First-principles data

NaLiBa₆N₂ (P6̄m2), +3% biaxial strain in the (0001) plane | DFT (PBEsol) | lattice constant a: 8.504 Å | lattice constant c: 6.828 Å | density: 3.424 g/cm³ | mean distance to the nearest neighbour: 3.023 Å | shortest distance from Na to its first shell of neighbours: 4.266 Å | longest distance from Na to its first shell of neighbours: 4.419 Å
YIn₄N₅ (I4/m), -0.75% biaxial strain in the (001) plane | r2SCAN meta-GGA | lattice constant a: 7.349 Å | lattice constant c: 4.808 Å | density: 7.907 g/cm³ | mean distance to the nearest neighbour: 2.274 Å | shortest distance from In to its first shell of neighbours: 2.254 Å | longest distance from In to its first shell of neighbours: 2.405 Å
LuRhCo (Imma) | DFT (PBEsol) | lattice constant a: 4.873 Å | lattice constant b: 5.259 Å | lattice constant c: 7.153 Å | density: 12.20 g/cm³ | mean distance to the nearest neighbour: 2.622 Å | shortest distance from Rh to its first shell of neighbours: 2.532 Å
Ba₂TiSnO₆ (P4/mmm) | DFT (PBE) | lattice constant a: 5.794 Å | lattice constant c: 4.120 Å | density: 6.451 g/cm³ | mean distance to the nearest neighbour: 2.193 Å | shortest distance from O to its first shell of neighbours: 1.992 Å | longest distance from O to its first shell of neighbours: 2.105 Å
LiLa4AuO8 (Cmmm), +3% uniaxial strain along [001] | DFT (PBEsol) | lattice constant a: 5.683 Å | lattice constant b: 12.28 Å | lattice constant c: 5.886 Å | density: 7.175 g/cm³ | mean distance to the nearest neighbour: 2.232 Å | shortest distance from Au to its first shell of neighbours: 2.017 Å; vs lab value: LiLa4AuO8 (Cmmm): a = 5.762, b = 12.466, c = 5.768 Å (diffraction, on the paper's own axes)
NbP (I4₁md), +1% uniaxial strain along [001] | DFT (PBEsol) | lattice constant a: 3.310 Å | lattice constant c: 11.40 Å | density: 6.588 g/cm³ | mean distance to the nearest neighbour: 2.523 Å | shortest distance from Nb to its first shell of neighbours: 2.523 Å | longest distance from Nb to its first shell of neighbours: 2.524 Å; vs lab value: unstrained NbP (I41md): a = 3.334, c = 11.373 Å (single crystal, single-crystal X-ray diffraction); unstrained NbP (tetragonal, I41md): density 6.5 g/cm³ (298 K)
MgZnO2 (Cm), at 2 GPa | r2SCAN meta-GGA | lattice constant a: 11.65 Å | lattice constant b: 3.252 Å | lattice constant c: 5.592 Å | density: 4.335 g/cm³ | mean distance to the nearest neighbour: 1.955 Å | shortest distance from Mg to its first shell of neighbours: 1.949 Å
V2SeS (Pmmn), -1.6% biaxial strain in the (010) plane | DFT (PBEsol) | lattice constant a: 3.157 Å | lattice constant b: 6.203 Å | lattice constant c: 5.632 Å | density: 6.411 g/cm³ | mean distance to the nearest neighbour: 2.344 Å | shortest distance from S to its first shell of neighbours: 2.286 Å
ordered W₀.₇₅Mo₀.₂₅S₂ (Imm2), -1% uniaxial strain along [100] | PBE+D3(BJ) | lattice constant a: 3.121 Å | lattice constant b: 24.26 Å | lattice constant c: 5.472 Å | density: 7.246 g/cm³ | mean distance to the nearest neighbour: 2.400 Å | shortest distance from S to its first shell of neighbours: 2.396 Å
Fe3Ni3AlSb (Amm2), -0.75% biaxial strain in the (001) plane | DFT (PBEsol) | lattice constant a: 4.089 Å | lattice constant b: 5.083 Å | lattice constant c: 9.156 Å | density: 8.592 g/cm³ | mean distance to the nearest neighbour: 2.459 Å | shortest distance from Al to its first shell of neighbours: 2.514 Å
chalcopyrite BeGeP₂, -1.5% uniaxial strain along [001] | DFT (PBEsol) | lattice constant a: 5.196 Å | lattice constant c: 10.24 Å | density: 3.451 g/cm³ | mean distance to the nearest neighbour: 2.199 Å | shortest distance from Ge to its first shell of neighbours: 2.328 Å | longest distance from Ge to its first shell of neighbours: 2.328 Å
SiO₂ (Ima2) | DFT (PBEsol) | lattice constant a: 9.857 Å | lattice constant b: 8.626 Å | lattice constant c: 5.147 Å | density: 1.824 g/cm³ | mean distance to the nearest neighbour: 1.615 Å; vs lab value: SiO2 (hexagonal quartz-like): density 2.65 g/cm³
V₆CN₅ (P2/m), +1% biaxial strain in the (001) plane | r2SCAN meta-GGA | lattice constant a: 5.087 Å | lattice constant b: 2.932 Å | lattice constant c: 7.092 Å | density: 6.087 g/cm³ | mean distance to the nearest neighbour: 2.041 Å | shortest distance from N to its first shell of neighbours: 2.053 Å
Hf₂ZrC₃ (P3̄m1) | DFT (PBEsol) | lattice constant a: 3.272 Å | lattice constant c: 8.014 Å | density: 10.82 g/cm³ | mean distance to the nearest neighbour: 2.309 Å
Ba₂ZrTiO₆ (P4/mmm), +1.2% uniaxial strain along [110] | DFT (PBE) | lattice constant a: 4.167 Å | lattice constant c: 8.201 Å | density: 5.945 g/cm³ | mean distance to the nearest neighbour: 2.200 Å | shortest distance from O to its first shell of neighbours: 1.954 Å | longest distance from O to its first shell of neighbours: 2.147 Å
PdCoSi₄ (R3̄m), at 16 GPa | DFT (PBEsol) | lattice constant a: 3.757 Å | lattice constant c: 38.11 Å | density: 5.939 g/cm³ | mean distance to the nearest neighbour: 2.265 Å | mean distance from the Pd site to its 8 nearest neighbours: 2.400 Å